First-principles data

ScAl₂N₃ [No. 156], at p = 12 GPa by PET-MAD-S 1.6+D3(BJ) (machine-learned potential) → cell volume per atom 10.9 Å3/atom
ZrTa₅ [No. 10] by DFT-PBEsol → cell volume per atom 18.3 Å3/atom
Zr₃MoPt₂Si₃ [No. 38] by DFT-HSE06 → cell volume per atom 16.4 Å3/atom
Fr₂RbH₃ [No. 139], -3% (100) biaxial strain by DFT-PBEsol → cell volume per atom 28.9 Å3/atom
RbPBr₆ [No. 12] by HSE12 → cell volume per atom 37.3 Å3/atom
Cs₂Cd₂OSe₂ [No. 12] by r²SCAN+D3(BJ) → cell volume per atom 28.9 Å3/atom
Zr3SiC [Pm-3m] by DFT-HSE06 → cell volume per atom 17.6 Å3/atom
AlGeP [No. 156] by PET-OMat-S (machine-learned potential) → cell volume per atom 21.9 Å3/atom
Ti₄Cr [No. 87], +1.5% (001) biaxial strain by BLYP → cell volume per atom 16.8 Å3/atom
Sc₂Al₃ [No. 83] by DFT (LDA) → cell volume per atom 17.6 Å3/atom
TaNiP [No. 194] by DFT-HSE06 → cell volume per atom 13.1 Å3/atom
α-Sn [Fd-3m], +1.2% biaxial strain in the (001) plane by DFT (LDA) → cell volume per atom 34.3 Å3/atom [experimental value: unstrained Sn (Fd-3m): volume = 34.19 Å³/atom (diffraction)]
K2YO6I [Fm-3m], +1% biaxial strain in the (001) plane by DFT (LDA) → cell volume per atom 14.1 Å3/atom
LaGaSe₂ [No. 11] by DFT-r2SCAN → cell volume per atom 25.1 Å3/atom
W₂Rh [No. 227] by HISS → cell volume per atom 15.8 Å3/atom
Sc₂SbSe [No. 123] by rev-vdW-DF2 → cell volume per atom 22.7 Å3/atom
NiAs-type CrSe [P63/mmc] by r²SCAN+rVV10 (remark: not the ground state) → cell volume per atom 19.0 Å3/atom [experimental value: volume = 17.97 Å³/atom (diffraction)]
As₃AlN₄ [No. 160] by DFT-HSE06 → cell volume per atom 17.1 Å3/atom
zinc-blende CdS [F-43m] by PET-OMAD-S+D3(BJ) (machine-learned potential) → cell volume per atom 24.0 Å3/atom [experimental value: volume = 24.81 Å³/atom (diffraction)]
YAl₃O₆ [No. 146], uniaxial strain ε = +0.75% along [0001] by PET-OMAD-S (machine-learned potential) → cell volume per atom 9.7 Å3/atom
Al2AsSb [P3m1] by DFT (LDA) → cell volume per atom 25.3 Å3/atom
AgCu₅ [No. 123], uniaxial strain ε = +1.5% along [110] by PET-OMAD-S (machine-learned potential) → cell volume per atom 12.3 Å3/atom
Zn₄InGaO₇ [No. 194], uniaxial strain ε = +3% along [11̄00] by PET-OMat-S (machine-learned potential) → cell volume per atom 12.4 Å3/atom
Mg₂HgZn₂Se₅ [No. 119], at p = 1.5 GPa by DFT-PBEsol → cell volume per atom 24.4 Å3/atom
2H-YCuO₂ [No. 194] by PBEsol+U → cell volume per atom 15.0 Å3/atom
AgCoB [No. 129] by DFT-r2SCAN → cell volume per atom 11.4 Å3/atom
NaAcPb2Se2S2 [Imm2] by MACE-MPA-0 (machine-learned potential) → cell volume per atom 28.6 Å3/atom
Ge₇S₃Se₄ [No. 160] by DFT (LDA) → cell volume per atom 20.4 Å3/atom
Al₂PbBr₆ [No. 146] by r²SCAN+D3(BJ) → cell volume per atom 33.5 Å3/atom
MgMnCo₂ [No. 123], -1.5% (001) biaxial strain by DFT-HSE06 (remark: doubtful: it relaxed to a cell whose proportions differ from the given one's by over 8%) → cell volume per atom 15.1 Å3/atom
Ca₂TlInBr₅Cl [No. 1] by r²SCAN+SOC → cell volume per atom 34.2 Å3/atom
La3SnN [Pm-3m] by DFT-PBEsol → cell volume per atom 25.6 Å3/atom